DFT results

At the PBE level, AgCNi3 in Pm-3m (on the lattice of MgCNi3) shows a density of states within about 0.2 eV of the Fermi level of 1.015 states/eV per atom and a largest spin moment on one atom of 0.000 μB.
According to r2SCAN, AlZrC2 in R-3m has a density of states within about 0.2 eV of the Fermi level of 0.570 states/eV per atom, a mean Fermi velocity of 4.483 10⁵ m/s, a Drude plasma energy (mean over directions) of 5.642 eV, a Drude plasma energy (in the basal plane) of 5.856 eV, a Drude plasma energy (along c) of 5.186 eV and a resistivity times mean free path, ρλ (mean over directions) of 7.969 10⁻¹⁶ Ω m².
According to LDA, face-centered cubic elemental lead (at 2 GPa) has a density of states within about 0.2 eV of the Fermi level of 0.479 states/eV per atom and a mean Fermi velocity of 14.58 10⁵ m/s.
At the PBEsol level, ZrTi2C3 in Immm shows a density of states within about 0.2 eV of the Fermi level of 0.154 states/eV per atom, a shear modulus (Hill average) of 172.1 GPa, a Young's modulus (Hill average) of 419.9 GPa, a Poisson's ratio (Hill average) of 0.220, a longitudinal speed of sound in a polycrystal of 9.206 km/s and a transverse speed of sound in a polycrystal of 5.513 km/s.
According to PBEsol, Al$_{5}$RuTi$_{2}$ in P4/mmm, tetragonal has a density of states within about 0.2 eV of the Fermi level of 0.848 states/eV per atom, a shear modulus (Hill average) of 64.66 GPa, a Young's modulus (Hill average) of 166.1 GPa, an elastic constant C11 of 180.7 GPa, an elastic constant C12 of 111.3 GPa and an elastic constant C13 of 98.29 GPa.
According to PBEsol, breithauptite (NiSb) in P63/mmc has a density of states within about 0.2 eV of the Fermi level of 0.525 states/eV per atom, a mean Fermi velocity of 6.480 10⁵ m/s, a Drude plasma energy (mean over directions) of 6.314 eV, a Drude plasma energy (in the basal plane) of 6.479 eV, a Drude plasma energy (along c) of 5.970 eV and a resistivity times mean free path, ρλ (mean over directions) of 9.728 10⁻¹⁶ Ω m².
In experiments on HfN (Fm-3m), the plasma energy is 8.09 eV (film, 295 K, Drude-Lorentz fit to published optical spectra). According to PBEsol, rock-salt HfN in Fm-3m (at 4.5 GPa) has a density of states within about 0.2 eV of the Fermi level of 0.298 states/eV per atom, a mean Fermi velocity of 11.10 10⁵ m/s, a Drude plasma energy (mean over directions) of 9.426 eV and a resistivity times mean free path, ρλ (mean over directions) of 6.439 10⁻¹⁶ Ω m².
Measurements on Rb (Im-3m) at ambient pressure find a plasma energy of 3.65 eV (from optical plasma edge, core polarisation neglected). According to AM05, body-centered cubic elemental rubidium (at 1.5 GPa) has a density of states within about 0.2 eV of the Fermi level of 0.877 states/eV per atom, a mean Fermi velocity of 6.773 10⁵ m/s, a Drude plasma energy (mean over directions) of 4.042 eV and a resistivity times mean free path, ρλ (mean over directions) of 20.98 10⁻¹⁶ Ω m².
According to r2SCAN, PdRuHfSi$_{2}$ in I$\bar{4}$m2, tetragonal has a density of states within about 0.2 eV of the Fermi level of 0.366 states/eV per atom.
Measurements on unstrained Ag (Fm-3m) find a plasma energy of 9.2 eV (Drude fit with constant interband permittivity), a plasma energy of 9.01 eV (from infrared optical properties) and a plasma energy of 9.01 eV (Drude fit by eye to infrared optical constants). According to PBEsol, face-centered cubic metallic silver (-1% biaxial strain in the (001) plane) has a density of states within about 0.2 eV of the Fermi level of 0.262 states/eV per atom, a mean Fermi velocity of 14.18 10⁵ m/s, a Drude plasma energy (mean over directions) of 9.211 eV, a Drude plasma energy (in the basal plane) of 9.209 eV, a Drude plasma energy (along c) of 9.216 eV and a resistivity times mean free path, ρλ (mean over directions) of 8.356 10⁻¹⁶ Ω m².
According to PBEsol, MoRuSi in F-43m has a density of states within about 0.2 eV of the Fermi level of 0.176 states/eV per atom, a mean Fermi velocity of 3.639 10⁵ m/s, a shear modulus (Hill average) of 80.58 GPa, a Young's modulus (Hill average) of 216.4 GPa, an elastic constant C11 of 307.1 GPa and an elastic constant C12 of 190.4 GPa.
At the r2SCAN level, rock salt tantalum(IV) carbide shows a density of states within about 0.2 eV of the Fermi level of 0.305 states/eV per atom and a mean Fermi velocity of 9.961 10⁵ m/s.